Simulation summary

compound  space group  system  theory  remark  result  observed
monoclinic Mo$_{4}$S$_{5}$SeTe$_{2}$  Cm  ultrathin sheet, 2 layers thick  rev-vdW-DF2  doubtful  electron affinity (EA) 3.9 eV  -
trigonal ordered Si$_{0.5}$Ge$_{0.5}$  P3m1  P$_{\mathrm{Si}}$ center (next to 3 Ge and 1 Si), on 1 of 12 sublattice sites  r2SCAN meta-GGA  doubtful: the moment doesn't fit the electron count, so bands are partly filled on this k-mesh  calculated occupied-unoccupied gap 0.000 eV  -
monoclinic NbMoAs$_{2}$  P2$_{1}$/m  -  PET-MAD-S 1.6 (machine-learned potential)  -  VRH shear modulus G 71.82 GPa; Young's modulus (Voigt–Reuss–Hill average) 184.3 GPa  -
trigonal ordered In$_{0.5}$Ga$_{0.5}$As  P3m1  Se$_{\mathrm{As}}$ center (next to 1 Ga and 3 In), on 1 of 18 sublattice sites  DFT (PBEsol)  -  calculated occupied-unoccupied gap 0.000 eV  -
In8N7As  Cm  Zn substituting for In (site 8 of 8), 6.25% Zn  DFT (PBE)  -  density of states within about 0.4 eV of the Fermi energy 0.060 states/eV per atom  -
AgCuAl2O4  P-6m2  -  DFT (PBE)  -  ΔH$_{f}$ -2.0 eV atom⁻¹  -
MgSiO$_{3}$  -  (100) surface slab, thickness t ≈ 12 Å (ordered-cell indices)  DFT (PBE)  -  calculated min. direct gap 4.755 eV  -
wurtzite InAs  P63mc  -  DFT (PBE)  -  calculated bandgap energy 0.0 eV  InAs (wurtzite, P63mc): band gap = 0.44 eV (nanostructure, 300 K, polarized photocurrent spectroscopy)
orthorhombic LuRu$_{3}$C  Cmmm  Lu$_{\mathrm{Ru}}$[0] center (site 1 of 2), biaxial ε$_{∥}$ = +2.4%, (110) plane in the ordered lattice's basis, cell size 30 atoms, μ$_{i}$ at pure-element values  DFT (PBEsol)  -  E$_{f}$ 0.2 eV  -
TaC  F-43m  (110) surface, 17.0 Å film  DFT-LDA  doubtful: it includes the strain energy of another functional's geometry  surface energy per unit area 2.5 J/m^2  TaC (phase not stated): mean surface energy = 1.29 J/m² (1373 K)
monoclinic HfSn$_{3}$S$_{8}$  Cm  v$_{\mathrm{S}}$[0] center (site 8 of 8), 24-atom supercell, referenced to the pure elements  PET-OMat-S+D3(BJ) (machine-learned potential)  -  E$_{f}$ 1.8 eV  -
rhombohedral InSbSe$_{3}$  R3m  -  rVV10  -  ΔH$_{f}$ -0.4 eV atom⁻¹  -
CaFe2PAs  I4mm  neutral Fe vacancy, 25-atom cell  DFT-LDA  -  density of states within about 0.4 eV of the Fermi energy 0.652 states/eV per atom  -
monoclinic ordered In$_{0.375}$Ga$_{0.625}$Sb  Pm  v$_{\mathrm{Sb}}$[0] center (site 6 of 8), cell size N$_{atoms}$ = 32  r2SCAN meta-GGA  doubtful: the moment doesn't fit the electron count, so bands are partly filled on this k-mesh  net spin magnetic moment per cell 0.775 μ_B; largest local magnetic moment (spin contribution) 0.072 μ_B  -
InGaSTe  -  ultrathin sheet  HSE06@PBE  doubtful  electron affinity (EA) 3.6 eV  -
MoAlB MAB phase  Cmcm  (001) surface, 7.7-Å-thick slab  DFT-LDA  -  calculated bandgap energy 0.0 eV  bulk MoAlB (Cmcm): band gap = 0 eV (a metal, no gap)
orthorhombic Hf$_{2}$SiGeO$_{8}$  Immm  -  HSE06@PBE  -  calculated bandgap energy 3.4 eV  -
orthorhombic Sr$_{3}$P$_{4}$  Fdd2  (010) surface, 12.9-Å-thick slab  r2SCAN meta-GGA  -  electron affinity (EA) 2.2 eV  -
trigonal Hf$_{3}$S$_{3}$TeSe$_{2}$  P31m  -  PBE+D3(BJ)  -  density 7.090 g cm⁻³; mean nearest-neighbour (NN) spacing 2.596 Å; a-axis length 6.385 Å; unit-cell parameter c 6.085 Å; average distance from Se to its 3 nearest neighbors 2.673 Å; average distance from Te to its 3 nearest neighbors 2.870 Å  -
tetragonal LiBi  P4/mmm  (110) surface, 14.1-Å-thick slab  DFT (PBEsol)  -  mean nearest-neighbour (NN) spacing 3.075 Å; film thickness (nucleus to nucleus) 11.60 Å; shortest interatomic distance d$_{min}$ 3.034 Å  -
triclinic SnGe$_{4}$CSi$_{14}$  P1  -  MACE-MPA-0 (machine-learned potential)  -  longitudinal wave velocity of the polycrystalline aggregate 6.042 km s⁻¹; polycrystalline shear wave velocity 3.415 km s⁻¹; Debye temperature (elastic) 413.4 K  -
NiAs-type SnCu  P63/mmc  -  PBE+D3(BJ)  -  density of states within about 0.2 eV of the Fermi energy 0.315 states/eV per atom; mean Fermi velocity ⟨v$_{F}$⟩ 11.71 10⁵ m/s  -
trigonal MgGeN$_{2}$  P3m1  (11$\bar{2}$0) surface, 8.1-Å-thick slab  PET-OMat-S (machine-learned potential)  -  surface energy per unit area 1.1 J/m^2  -
SnP  P-3m1  -  rev-vdW-DF2  -  density of states within about 0.4 eV of the Fermi energy 0.217 states/eV per atom  -